- Al4TeSe2S (P3m1): LDA volume 24.7 Å3/atom
- Ru2Rh (P-3m1): PBEsol volume 13.4 Å3/atom
- CoNi3Si8 (Cmmm), +0.8% uniaxial strain along [010]: GFN1-xTB (tight binding) volume 14.5 Å3/atom
- SnInAu9Sb (P4mm): PBE volume 19.5 Å3/atom
- Al5CuSe8 (F-43m): SevenNet-l3i5 (machine-learned potential) volume 21.5 Å3/atom
- WO3 (P4/nmm), -2% biaxial strain in the (001) plane: PBE volume 13.9 Å3/atom; vs observed: unstrained WO3 (P4/nmm): volume 13.83 Å³/atom (diffraction)
- Ag2P2S3Te3 (Cm): PBEsol volume 23.6 Å3/atom
- ordered W0.5Mo0.5O3 (P4cc), biaxial ε_∥ = -0.8%, (001) plane: MACE-MPA-0 (machine-learned potential) volume 14.3 Å3/atom